First-principles data

In the lab, unstrained NbNi3 (I4/mmm) shows a volume of 12.14 Å³/atom (diffraction). We ran r2SCAN on γ''-NbNi₃ ((001)-plane biaxial strain: -1.5%) and found that its volume per atom is 11.9 Å3/atom.